Computed values

Q: What does DFT (LDA) give for hexagonal Au₃Sn (space group P6̄m2) (at 7.5 GPa)?
A: The N(E) within ~0.2 eV of E_F is 0.307 states/eV per atom and the average v_F is 11.47 10⁵ m/s.

In experiments on Co (Fm-3m), the Young's modulus is 199.7 GPa (β (fcc), 298 K) and the C11 is 225 GPa (298 K). In experiments on Co (P63/mmc), the shear modulus is 75 GPa.
Q: What does DFT-PBEsol give for cubic Co (cobalt) (space group Fm3̄m)?
A: The N(E) within ~0.2 eV of E_F is 1.145 states/eV per atom, the average v_F is 3.743 10⁵ m/s, the spin polarization around the Fermi energy is -73.44 %, the modulus of rigidity (Hill average) is 116.8 GPa, the isotropic Young's modulus in the Voigt–Reuss–Hill (VRH) scheme is 301.8 GPa and the stiffness matrix element C11 is 333.4 GPa.

Q: What does revPBE give for tetragonal La₂AuAgSb₄ (space group P4̄m2)?
A: The N(E) within ~0.2 eV of E_F is 0.314 states/eV per atom.

Q: What does DFT-r2SCAN give for cubic MoSn (space group P2₁3)?
A: The N(E) within ~0.2 eV of E_F is 0.896 states/eV per atom.

Q: What does DFT-r2SCAN give for rhombohedral InAlPBi (space group R3m)?
A: The N(E) within ~0.2 eV of E_F is 0.133 states/eV per atom.

Task: estimate the r²SCAN+rVV10 result for tetragonal Ta₃Si₅ (space group P4/mmm) (at 5 GPa).
Answer: N(E) within ~0.2 eV of E_F 0.721 states/eV per atom

Q: What does PBE+rVV10L give for hexagonal SnWSe₄ (space group P6̄m2) (fixed SnWS₄ cell)?
A: The N(E) within ~0.2 eV of E_F is 0.368 states/eV per atom.

Q: What does DFT-PBE give for Si2GeSn (space group P3m1)?
A: The N(E) within ~0.2 eV of E_F is 0.106 states/eV per atom.